Calculated properties

[r2SCAN] LiZn₃ (R32, rhombohedral): volume = 14.5 Å³/atom
[HSE06] OsIrGeP₃ (Pm, monoclinic): volume = 15.1 Å³/atom
[r²SCAN+rVV10] Hg₂GeS₂ (P-4m2, tetragonal): volume = 24.8 Å³/atom
[r²SCAN+U] tetragonal PbTiO₃: volume = 13.2 Å³/atom [experiment: volume = 12.63 Å³/atom (diffraction)]
[r2SCAN] Sc₂HfB₆ (P6/mmm, hexagonal): volume = 10.0 Å³/atom
[r2SCAN] Ru2Rh2BeSi2 (Pnma): volume = 12.2 Å³/atom
[r2SCAN] La3In2Ga3O12 (Ia-3d): volume = 13.6 Å³/atom
[r2SCAN] Cs₄Rb₄Po (I4/m, tetragonal): volume = 90.9 Å³/atom
[r2SCAN] CuMoO₂ (R-3m, rhombohedral): volume = 10.7 Å³/atom
[r²SCAN+rVV10] Sr2AlVO6 (Fm-3m): volume = 10.8 Å³/atom
[r²SCAN+rVV10] CoTaO₄ (P2₁/c, monoclinic): volume = 10.2 Å³/atom
[r2SCAN] Al₂SiO₅ (Imm2, orthorhombic): volume = 9.2 Å³/atom [experiment: Al2SiO5 (P-1): volume = 9.17 Å³/atom (298 K, diffraction)]
[r2SCAN] Ag₂HfO₃ (R3c, rhombohedral): volume = 14.9 Å³/atom
[r2SCAN] LiSr₆Y₂O₉ (P-31m, trigonal): volume = 15.6 Å³/atom
[r²SCAN+rVV10] MgHf₃S₆ (C2/m, monoclinic): volume = 19.9 Å³/atom
[r2SCAN] RbAg₂Au₃ (Cmmm, orthorhombic): volume = 22.3 Å³/atom
[r2SCAN] La₂MgPd₃Be₁₂ (P6/mmm, hexagonal): volume = 12.8 Å³/atom
[HSE06] ScCrS₃ (P6₃22, hexagonal): volume = 19.1 Å³/atom
[r2SCAN] YB₄ (P4/mbm, tetragonal): volume = 10.1 Å³/atom [experiment: volume = 10.16 Å³/atom (diffraction)]
[PBEsol] TbCoGeH₂ (P6₃/mmc, hexagonal): volume = 11.3 Å³/atom
[r2SCAN] ScZr₄B₄C₃ (P-3m1, trigonal): volume = 11.7 Å³/atom
[HSE06+D3] WBSe₃ (P-3m1, trigonal): volume = 17.5 Å³/atom
[r2SCAN] X1-Lu₂SiO₅: volume = 12.1 Å³/atom [experiment: volume = 12.04 Å³/atom (diffraction)]
[r²SCAN+rVV10] TlYTe₂ (R-3m, rhombohedral): volume = 34.1 Å³/atom
[rev-vdW-DF2] WMoTe₂Se₂ (P-6m2, hexagonal): volume = 22.9 Å³/atom
[r²SCAN+U] GaMoO4 (I41md): volume = 10.6 Å³/atom
[r²SCAN+rVV10] CsInSb₃As (P1, triclinic): volume = 37.9 Å³/atom
[r2SCAN] TaFe₂Ru₉Ga₂Al₄ (C2/m, monoclinic): volume = 13.5 Å³/atom
[r²SCAN+rVV10] Cs₂SrCdBiAs (Pmc2₁, orthorhombic): volume = 35.5 Å³/atom
[r²SCAN+rVV10] RbK₂InBi₂ (Ibam, orthorhombic): volume = 43.2 Å³/atom
[r²SCAN+rVV10] MgIn₂S₄ (R-3m, rhombohedral): volume = 21.2 Å³/atom [experiment: MgIn2S4 (Fd-3m): volume = 21.80 Å³/atom (diffraction)]
[r²SCAN+rVV10] BiHg₂Te₄ (P-3m1, trigonal): volume = 35.2 Å³/atom